We ran r2SCAN on Al2Ga3BP6 (Pmm2) and found that its volume is 18.8 Å³ per atom.

When InGaB2N4 (I-42m) is calculated with PBEsol, the volume is 9.1 Å³ per atom.

When C15 TaCr2 (+2.25% (111) biaxial strain) is calculated with PBEsol, the volume is 13.7 Å³ per atom. As measured, unstrained TaCr2 (P63/mmc) has a volume of 14.11 Å³/atom (diffraction).

We ran HISS on NaCoO2 (P4/nmm) (remark: not the ground state) and found that its volume is 12.5 Å³ per atom.

We ran PET-MAD-S 1.6 (machine-learned potential) on Tl2GeS (I-42d) and found that its volume is 30.1 Å³ per atom.

When Na2Mg2SbAs (P4mm) (1 + 1 superlattice) is calculated with PET-OMat-S (machine-learned potential), the volume is 25.7 Å³ per atom.

When Pb6S2TeSe3 (Amm2) is calculated with PET-MAD-S 1.6 (machine-learned potential), the volume is 29.6 Å³ per atom.

When ordered ScTaSn0.75Ge0.25 (I4mm) is calculated with r²SCAN+SOC, the volume is 20.8 Å³ per atom.

When SnPAsO6 (P312) is calculated with PBEsol, the volume is 11.7 Å³ per atom.

When ordered In0.5Ga0.5Sb (P4/nmm) is calculated with HISS, the volume is 26.0 Å³ per atom.

We ran PBEsol on ordered ZnSnAs1.5Sb0.5 (C2) (-1.6% (001) biaxial strain) and found that its volume is 26.0 Å³ per atom.

We ran r2SCAN on Al4CO4 (Cmc21) and found that its volume is 12.4 Å³ per atom. In the lab, it shows a volume of 12.46 Å³/atom (diffraction).

We ran vdW-DF-cx on HfNb2Se6 (P-31m) and found that its volume is 22.0 Å³ per atom.

We ran HSE06 on LaNaOS (P4/nmm) and found that its volume is 19.8 Å³ per atom.

We ran PET-MAD-S 1.6 (machine-learned potential) on In2Ga2N3Sb (Amm2) and found that its volume is 17.2 Å³ per atom.

When Zr3Co2In3 (P-62m) is calculated with MACE-MPA-0 (machine-learned potential), the volume is 19.1 Å³ per atom.